{"formula": "NaIn2 (10-11) surface", "sg": "No. 191", "case": "thickness t = 13.8 Å", "xc": "PBE+D3", "electron work function [eV]": 3.38}
{"formula": "PdAuSn8", "sg": "C222", "case": "(010) surface, 17.3 Å film", "xc": "GGA-PBEsol", "electron work function [eV]": 4.06}
{"formula": "ZrVSi (001) surface", "sg": "No. 129", "case": "thickness t = 14.5 Å", "xc": "GGA-PBEsol", "electron work function [eV]": 3.01}
{"formula": "B2 CoAl", "sg": "Pm-3m", "case": "(110) surface, 18.1 Å film", "xc": "PBE+D2", "electron work function [eV]": 4.86}
{"formula": "MnPd4Zn", "sg": "P21/m", "case": "(010) surface, 4.1 Å film", "xc": "GGA-PBE", "remark": "not the ground state", "electron work function [eV]": 4.70}
{"formula": "ZrP2 (010) surface", "sg": "No. 62", "case": "thickness t = 3.5 Å", "xc": "GGA-PBEsol", "electron work function [eV]": 4.48}
{"formula": "MgW (100) surface", "sg": "No. 65", "case": "thickness t = 8.4 Å", "xc": "LDA", "electron work function [eV]": 3.25}
{"formula": "ordered Si2.5Ge1.5C (100) surface", "sg": "No. 119", "case": "thickness t = 7.1 Å", "xc": "GGA-PBE", "electron work function [eV]": 4.56}
{"formula": "TaNiAl2 (100) surface", "sg": "No. 119", "case": "thickness t = 9.4 Å", "xc": "LDA", "electron work function [eV]": 4.45}
{"formula": "3R-MoSSe", "sg": "No. 160", "case": "2D slab, 4-layer stack", "xc": "TPSS", "remark": "doubtful", "electron work function [eV]": 3.69}
{"formula": "Ti2STe2Se", "case": "2D slab", "xc": "HSEsol", "electron work function [eV]": 4.91}
{"formula": "MoReS4", "sg": "No. 6", "case": "2D slab, 1-layer-thick film", "xc": "GGA-PBE", "electron work function [eV]": 4.34}
{"formula": "IrPtGeSi", "sg": "Pmn21", "case": "(100) surface, 3.6 Å film", "xc": "r²SCAN", "electron work function [eV]": 4.80}
{"formula": "B2 MgAg (110) surface", "case": "thickness t = 7.0 Å", "xc": "GGA-PBE", "electron work function [eV]": 3.98}
{"formula": "VGeSn (010) surface", "sg": "No. 43", "case": "thickness t = 4.5 Å", "xc": "r²SCAN", "remark": "doubtful", "electron work function [eV]": 4.48}
{"formula": "NiCdSn2 (10-10) surface", "sg": "No. 164", "case": "thickness t = 14.6 Å", "xc": "GGA-PBEsol", "electron work function [eV]": 4.30}
{"formula": "TaTiC2", "sg": "P4/mmm", "case": "(110) surface, 6.6 Å film", "xc": "GGA-PBE", "electron work function [eV]": 3.62}
{"formula": "TiVGe2Si2 (110) surface", "sg": "No. 22", "case": "thickness t = 8.4 Å", "xc": "r²SCAN", "electron work function [eV]": 4.14}
{"formula": "CuAuSn", "case": "(001)-oriented film, thickness ≈ 13 Å", "xc": "GGA-PBEsol", "electron work function [eV]": 4.61}
{"formula": "Zr5CN4", "sg": "C2/m", "case": "(100) surface, 14.0 Å film", "xc": "r²SCAN", "electron work function [eV]": 3.72}
{"formula": "HfTe2", "sg": "P-3m1", "case": "sheet, 2 layers", "xc": "LDA", "electron work function [eV]": 5.05}
{"formula": "MnPdGe (10-10) surface", "sg": "No. 189", "case": "thickness t = 16.2 Å", "xc": "GGA-PBEsol", "electron work function [eV]": 4.53}
{"formula": "Ca2In (010) surface", "sg": "No. 62", "case": "thickness t = 5.3 Å", "xc": "GGA-PBEsol", "electron work function [eV]": 2.87}
{"formula": "CoSe", "sg": "P63/mmc", "case": "(11-20) surface, 3.5 Å film", "xc": "r²SCAN", "electron work function [eV]": 4.58}
{"formula": "Fe6Co5Ni", "sg": "Cmmm", "case": "(010) surface, 17.8 Å film", "xc": "r2SCAN+rVV10", "electron work function [eV]": 4.95}
{"formula": "LuNi2B2C (100) surface", "sg": "No. 139", "case": "thickness t = 5.1 Å", "xc": "GGA-PBEsol", "electron work function [eV]": 4.34}
{"formula": "WIrO4", "sg": "Cmmm", "case": "(010) surface, 6.7 Å film", "xc": "GGA-PBEsol", "electron work function [eV]": 5.56}
{"formula": "Ti", "sg": "P6/mmm", "case": "(0001) surface, 6.5 Å film", "experimental value": "Ti (P63/mmc): work function 4.45 eV ((0001) face)", "xc": "GGA-PBE", "electron work function [eV]": 3.36}
{"formula": "HfZrTiN3 (010) surface", "sg": "No. 44", "case": "thickness t = 6.7 Å", "xc": "GGA-PBE", "electron work function [eV]": 2.22}
{"formula": "C", "sg": "R-3m", "case": "sheet, 3 layers", "experimental value": "C (graphene monolayer, P63/mmc): work function 4.4 eV (monolayer, UPS)", "xc": "LDA", "electron work function [eV]": 4.67}
{"formula": "NiAs-type TiAs (11-20) surface", "sg": "No. 194", "case": "thickness t = 9.0 Å", "xc": "GGA-PBE", "electron work function [eV]": 4.19}
{"formula": "RuO2", "case": "(100)-oriented film, approx. thickness 11 Å, S instead of the outermost O", "xc": "RPBE", "electron work function [eV]": 5.41}